- In2Ga2N3As (Pmm2, No. 25), +1.2% (010) biaxial strain: hybrid DFT (HSE06) density of electronic states g(E) within roughly 0.2 eV on either side of the Fermi level 0.079 states/eV per atom, energy relative to the unstrained structure 3.231 meV/atom, mean in-plane stress σ∥ (positive = tensile) 2.731 GPa
- HfNi2P2 (I4/mmm, No. 139): BEEF-vdW lowest zone-center optical phonon frequency (negative if imaginary) 119.2 cm⁻¹
- Zr4IrCu (Cmmm, No. 65): DFT (r2SCAN) crystal density 8.892 g/cm3, ⟨dNN⟩ 2.842 angstrom, lattice parameter along the a axis 4.662 angstrom, b-axis length 10.72 angstrom, cell length c 4.640 angstrom, average of the 8 shortest interatomic distances from the Ir site 2.846 angstrom
- L12 Fe3Ge, -1% [111] uniaxial strain: DFT (r2SCAN) V/N 12.2 Å³ per atom [lab value: unstrained Fe3Ge (P63/mmc): volume 12.21 Å³/atom (diffraction)]
- NaScOsH6 (F-43m, No. 216): hybrid DFT (HSE06) (remark: without LO-TO splitting) highest-frequency Γ mode without LO–TO splitting 2054 cm⁻¹
- ZrNi2As2 (I4/mmm): PBEsol+SOC density of electronic states g(E) within roughly 0.2 eV on either side of the Fermi level 0.543 states/eV per atom
- SrSnS3 (R-3c, No. 167): DFT-LDA calculated minimum direct band gap 0.422 eV
- Sr2Ir2AlSi (P4mm, No. 99), -4.5% (001) biaxial strain: DFT (r2SCAN) ε⊥ (normal to the (001) plane) 11.28 %
- AlZn3 (R-3m), -1.5% biaxial strain in the (0001) plane: PET-OMat-S (machine-learned potential) (remark: without LO-TO splitting) highest-frequency Γ mode without LO–TO splitting 220 cm⁻¹
- PtPdSi4 (P4/mmm, No. 123), under 5 GPa: hybrid DFT (HSE06) calculated band-gap energy 0.00 eV
- L10 iron platinum (P4/mmm, No. 123): optB88-vdW density of electronic states g(E) within roughly 0.2 eV on either side of the Fermi level 0.676 states/eV per atom, ⟨vF⟩ 4.938 10⁵ m/s, electron spin polarization in an energy window around EF -40.29 %, largest local spin magnetic moment μ_spin 2.871 μ_B [lab value: ordered moment 2.8 μB (for Fe, by neutron diffraction, on a bulk sample)]
- TaNbAu (P4/nmm, No. 129): DFT (r2SCAN) V/N 17.7 Å³ per atom
- Hf3NbS8 (P-3m1): rVV10 compression modulus 41 GPa
- BeMgCd2Te4 (P-42m, No. 111), +1.6% (001) biaxial strain: DFT (r2SCAN) V/N 31.7 Å³ per atom
- ScIr2Ga (Fm-3m, No. 225), -1% (110) biaxial strain: DFT (r2SCAN) lowest zone-center optical phonon frequency (negative if imaginary) 156.6 cm⁻¹
- In4S4TeSe (Imm2, No. 44), shear strain of +3% between the [010] and [001] directions: hybrid DFT (HSE06) calculated band-gap energy 2.42 eV
- Ba2Pd2Si3Ge3 (C2, No. 5): DFT (PBEsol) average bond length from Si to its 4 closest atoms 2.566 angstrom, average bond length from Ge to its 4 closest atoms 2.595 angstrom
- AsAt3 (R-3, No. 148): r2SCAN+D3(BJ) (remark: without LO-TO splitting) highest-frequency Γ mode without LO–TO splitting 179 cm⁻¹
- Ba2AuO2Cl (R-3m): DFT (r2SCAN) E_form -2.30 eV per atom
- MoTaNbC3 (P-3m1, No. 164): PET-OMat-S (machine-learned potential) lowest zone-center optical phonon frequency (negative if imaginary) -43.97 cm⁻¹
- AlGa3Se4F4 (P3m1): HSE06+D3(BJ) (remark: without LO-TO splitting) highest-frequency Γ mode without LO–TO splitting 821 cm⁻¹
- Li2TlRhO4 (P2/m, No. 10): DFT (r2SCAN) calculated band-gap energy 1.08 eV
- Al4SbAs3 (Pm-3m, No. 221): DFT (r2SCAN) E_form -0.13 eV per atom
- TiSi3C4 (R3m, No. 160): PET-MAD-S 1.6 (machine-learned potential) (remark: without LO-TO splitting) highest-frequency Γ mode without LO–TO splitting 880 cm⁻¹
- ottemannite Sn2S3 (Pnma), -1% biaxial strain in the (001) plane: hybrid DFT (HSE06) calculated band-gap energy 1.22 eV [lab value: unstrained Sn2S3 (Pnma): band gap 1.09 eV]
- Ti4RuAg (P4/mmm, No. 123): DFT (PBEsol) density of electronic states g(E) within roughly 0.2 eV on either side of the Fermi level 0.593 states/eV per atom, Voigt–Reuss–Hill shear modulus 74.22 GPa, Young's modulus E in the Hill approximation 190.5 GPa, elastic constant C11 281.2 GPa, elastic constant C12 77.24 GPa, elastic constant C13 107.4 GPa
- AlGa2P2Sb (Cm, No. 8): PET-OMAD-S (machine-learned potential) Voigt–Reuss–Hill shear modulus 38.79 GPa, Young's modulus E in the Hill approximation 97.82 GPa, Poisson's ratio (Voigt–Reuss–Hill average) 0.261, Vickers hardness predicted by an empirical model 5.857 GPa, longitudinal sound velocity vl (polycrystalline) 5.294 km/s, speed of sound (shear waves, polycrystal) 3.010 km/s
- diniobium nitride (P4_2/mnm, No. 136): SCAN density of electronic states g(E) within roughly 0.2 eV on either side of the Fermi level 0.690 states/eV per atom
- MoGeSi (P4/mmm, No. 123): PET-OMat-S (machine-learned potential) lowest zone-center optical phonon frequency (negative if imaginary) 153.0 cm⁻¹
- TaNi2Ag (P4/mmm, No. 123), cell parameters taken from VNi2Ag: hybrid DFT (HSE06) (remark: without LO-TO splitting) highest-frequency Γ mode without LO–TO splitting 275 cm⁻¹
- RbLi2As (R3m, No. 160): DFT (PBEsol) compression modulus 20 GPa
- AgCuIn (I4mm, No. 107), -4.5% (100) biaxial strain: hybrid DFT (HSE06) calculated band-gap energy 0.00 eV